First-principles data

- SrTiO3 (space group R3m): DFT-PBE (remark: without LO-TO splitting) highest Γ-point phonon frequency 548 cm-1; vs measured: SrTiO3 (cubic perovskite, Pm-3m): highest zone-centre phonon = 546 cm⁻¹ (earlier experimental reports)